{"formula": "YbGeP2", "sg": "P3m1", "xc": "PET-OMat-S (machine-learned potential)", "remark": "doubtful: the cells may differ in a second way, such as a distortion that only some of them made, so their differences needn't come from the stated change; without LO-TO splitting", "highest-frequency Γ mode without LO–TO splitting [cm-1]": 326}
{"formula": "La3YO6", "sg": "Pm", "case": "-1.5% biaxial strain in (001), no Poisson relaxation", "xc": "HSE06@PBE", "calculated smallest direct gap [eV]": 5.736}
{"formula": "Cs4P3Cl3", "sg": "Cm", "xc": "DFT-LDA", "volume [A^3/atom]": 34.6}
{"formula": "CdSnSi2O7", "sg": "C2", "case": "ε_biax = +1.5% in the (001) plane", "xc": "GGA-PBE", "calculated band gap Eg [eV]": 2.46}
{"formula": "Si4Ge3C", "sg": "P-43m", "case": "ε_biax = +3% in the (111) plane", "xc": "GGA-PBEsol", "volume [A^3/atom]": 18.8}
{"formula": "WS", "sg": "P-6m2", "xc": "GGA-PBEsol", "volume [A^3/atom]": 14.1}
{"formula": "Al3AsSb2", "sg": "P3m1", "case": "+3% biaxial strain in the (11-20) plane, other dimensions held", "xc": "PET-MAD-S 1.6+D3(BJ) (machine-learned potential)", "min. optical phonon freq. at Γ (imag. as negative) [cm-1]": 51.52}
{"formula": "Ag6CTe", "sg": "P-6m2", "xc": "DFT-LDA", "near-Fermi-level density of states (DOS, window half-width ≈ 0.2 eV) [states/eV per atom]": 0.249}
{"formula": "Co3PdGeSi3", "sg": "Pm", "xc": "MACE-MPA-0 (machine-learned potential)", "formation energy per atom [eV atom⁻¹]": -0.46}
{"formula": "Pb3WS6", "sg": "Fm-3m", "xc": "GGA-PBEsol", "formation energy per atom [eV atom⁻¹]": -0.07}
{"formula": "Y3Sc4InN8", "sg": "Pmmm", "xc": "GGA-PBEsol", "Hill shear modulus [GPa]": 128.9, "VRH Young's modulus [GPa]": 315.0}
{"formula": "cubic CsSnI3", "sg": "Pm-3m", "xc": "GGA-PBEsol", "longitudinal sound velocity vl (polycrystalline) [km/s]": 2.551, "speed of sound (shear waves, polycrystal) [km/s]": 1.360, "Debye temperature from elastic constants [K]": 125.6}
{"formula": "A15 V3Pt", "sg": "Pm-3n", "xc": "GGA-PBE", "theoretical density [g/cm3]": 10.38, "mean nearest-neighbour (NN) spacing [Å]": 2.476, "unit-cell edge length a [Å]": 4.811, "⟨d⟩ from the V site to its 14 NNs [Å]": 2.795, "experimental value": "a = 4.814 Å (A15)"}
{"formula": "NaMgHBr2", "sg": "Pmmm", "case": "external pressure of 5 GPa", "xc": "GGA-PBE", "volume [A^3/atom]": 19.1}
{"formula": "ordered Ga0.75Al0.25Sb", "sg": "P-4m2", "xc": "DFT-LDA", "min. optical phonon freq. at Γ (imag. as negative) [cm-1]": 47.47}
{"formula": "ordered Ga1.5Al1.5N2P", "sg": "Cm", "case": "ε_biax = -2.4% in the (001) plane", "xc": "GGA-PBEsol", "volume [A^3/atom]": 13.1}
{"formula": "Sb2Se3", "sg": "Pnma", "case": "ε = +3% along [010], all other strain components zero", "xc": "HSE06@PBE", "calculated band gap Eg [eV]": 1.16, "experimental value": "unstrained Sb2Se3 (orthorhombic, Pnma): band gap = 1.2 eV (0 K, approximate)"}
{"formula": "SnPtS4", "sg": "P2/m", "xc": "PBE0@PBE", "calculated smallest direct gap [eV]": 2.310}
{"formula": "AlAgCu2", "sg": "P-3m1", "xc": "GGA-PBEsol", "theoretical density [g/cm3]": 7.917, "mean nearest-neighbour (NN) spacing [Å]": 2.587, "unit-cell edge length a [Å]": 2.754, "cell length c [Å]": 8.367, "⟨d⟩ from the Al site to its 12 NNs [Å]": 2.649}
{"formula": "ordered SnS0.5Se0.25Te0.25", "sg": "Pm", "xc": "DFT-LDA", "calculated band gap Eg [eV]": 0.26}
{"formula": "c-HfO2", "xc": "GGA-PBE", "hole conductivity effective mass (directional harmonic mean) [m0]": 0.723, "Hill shear modulus [GPa]": 113.0, "VRH Young's modulus [GPa]": 295.0, "elastic constant C11 [GPa]": 563.8, "elastic constant C12 [GPa]": 96.22, "experimental value": "HfO2 (P21/c): shear modulus = 109.2 GPa (powder, sonic resonance at room temperature), Young's modulus = 283.6 GPa (powder, sonic resonance at room temperature)"}
{"formula": "Co3PtSi8", "sg": "Cmmm", "case": "external pressure of 4 GPa", "xc": "r²SCAN", "near-Fermi-level density of states (DOS, window half-width ≈ 0.4 eV) [states/eV per atom]": 0.250}
{"formula": "γ-GaSe", "sg": "R3m", "case": "-3% biaxial strain in the (0001) plane", "xc": "HSE06@PBE", "calculated smallest direct gap [eV]": 2.288, "experimental value": "unstrained GaSe (R3m): band gap = 2.1 eV (Photoluminescence)"}
{"formula": "hexagonal CsMgCl3", "sg": "P6_3/mmc", "case": "ε_biax = -0.5% in the (0001) plane", "xc": "PET-OMat-S+D3(BJ) (machine-learned potential)", "strain-induced change in total energy [meV atom⁻¹]": 0.169, "average in-plane stress (tensile positive) [GPa]": -0.199}
{"formula": "BN", "case": "sheet", "xc": "RPBE", "IP [eV]": 5.83}
{"formula": "α-Si3N4", "case": "ε_biax = -0.8% in the (0001) plane", "xc": "GGA-PBEsol", "relative change in the (0001) interplanar spacing [%]": 0.474}
{"formula": "laffittite (AgHgAsS3)", "case": "ε_biax = +0.5% in the (001) plane", "xc": "PET-OMat-S (machine-learned potential)", "strain-induced change in total energy [meV atom⁻¹]": 0.237, "average in-plane stress (tensile positive) [GPa]": 0.315}
{"formula": "WMoP2I2", "sg": "P-6m2", "xc": "DFT-LDA", "near-Fermi-level density of states (DOS, window half-width ≈ 0.2 eV) [states/eV per atom]": 0.566}
{"formula": "GaSb3STe5", "sg": "R3m", "xc": "PBE+D3(BJ)", "volume [A^3/atom]": 28.7}
{"formula": "ordered Mg0.5Zn0.5O", "sg": "P3m1", "xc": "GGA-PBE", "remark": "doubtful: it includes the strain energy of another functional's geometry", "formation energy per atom [eV atom⁻¹]": -2.04}
{"formula": "ordered Ga0.2Al0.8Sb", "sg": "Imm2", "case": "ε_biax = +0.75% in the (100) plane", "xc": "GGA-PBEsol", "min. optical phonon freq. at Γ (imag. as negative) [cm-1]": 48.60}
{"formula": "Ca2AuGaO4", "sg": "P4/mmm", "xc": "r²SCAN", "near-Fermi-level density of states (DOS, window half-width ≈ 0.2 eV) [states/eV per atom]": 0.143}